Calculated properties

At the r2SCAN level, Gd₄O₄Se₃ [Amm2, No. 38] shows a computed smallest valence-to-conduction band separation at the same k-point of 1.56 eV. Experimentally, Gd4O4Se3 (C2/m) has a band gap of 1.46 eV (powder, diffuse reflectance).
At the HSE06 level, Rb2TlFeO4 [I-4] shows a computed smallest valence-to-conduction band separation at the same k-point of 2.70 eV and a bandgap calculated with spin–orbit coupling (SOC) of 2.64 eV.
At the HSE06 level, In2AlAs3 [I-4m2] shows a computed smallest valence-to-conduction band separation at the same k-point of 1.13 eV and a bandgap calculated with spin–orbit coupling (SOC) of 1.03 eV.
According to HSE06, C₁₄N₄Cl₄F₆ [P-1, No. 2] has a computed smallest valence-to-conduction band separation at the same k-point of 2.92 eV and a bandgap calculated with spin–orbit coupling (SOC) of 2.74 eV.
At the r2SCAN level, Sr₄Bi₃F₁₇ [P1, No. 1] shows a computed smallest valence-to-conduction band separation at the same k-point of 5.46 eV and a bandgap calculated with spin–orbit coupling (SOC) of 4.61 eV.
At the HSE06 level, Li2MgNiF6 [R3] shows a computed smallest valence-to-conduction band separation at the same k-point of 6.59 eV.
At the HSE06 level, Na₃TbBi₂S₆ [C2/m, No. 12] (remark: 4f levels left out) shows a computed smallest valence-to-conduction band separation at the same k-point of 2.98 eV.
According to HSE06, BiIn₂S₄ [P4/nnc, No. 126] has a computed smallest valence-to-conduction band separation at the same k-point of 2.95 eV, a bandgap calculated with spin–orbit coupling (SOC) of 2.12 eV and a computed smallest same-k valence-to-conduction gap with SOC of 2.34 eV.
At the HSE06 level, ZrTeS [P3m1, No. 156] shows a computed smallest valence-to-conduction band separation at the same k-point of 0.85 eV and a bandgap calculated with spin–orbit coupling (SOC) of 0.00 eV.
At the HSE06 level, C18H20N4O8 [P-1] shows a computed smallest valence-to-conduction band separation at the same k-point of 3.23 eV and a bandgap calculated with spin–orbit coupling (SOC) of 3.20 eV.
According to HSE06, CrHBr₄ [C2/c, No. 15] has a computed smallest valence-to-conduction band separation at the same k-point of 2.97 eV.
At the HSE06 level, FrTlSb [C2/m, No. 12] shows a computed smallest valence-to-conduction band separation at the same k-point of 0.75 eV, a bandgap calculated with spin–orbit coupling (SOC) of 0.47 eV and a computed smallest same-k valence-to-conduction gap with SOC of 0.65 eV.
According to HSE06, Li₃TeS₃Br [R3m, No. 160] has a computed smallest valence-to-conduction band separation at the same k-point of 3.10 eV, a bandgap calculated with spin–orbit coupling (SOC) of 3.06 eV and a computed smallest same-k valence-to-conduction gap with SOC of 3.06 eV.
At the GW (G0W0 from r2SCAN) level, AlWO4 [C2/m] shows a computed smallest valence-to-conduction band separation at the same k-point of 2.73 eV, a QP weight at the VBM of 0.78, a renormalisation factor Z at the conduction-band minimum of 0.78, a bandgap calculated with spin–orbit coupling (SOC) of 2.66 eV and a computed smallest same-k valence-to-conduction gap with SOC of 2.71 eV.
According to r2SCAN, BaEu₂V₂O₈ [R-3m, No. 166] has a computed smallest valence-to-conduction band separation at the same k-point of 0.43 eV.
At the HSE06 level, kosnarite (potassium zirconium phosphate) shows a computed smallest valence-to-conduction band separation at the same k-point of 6.32 eV and a bandgap calculated with spin–orbit coupling (SOC) of 6.28 eV.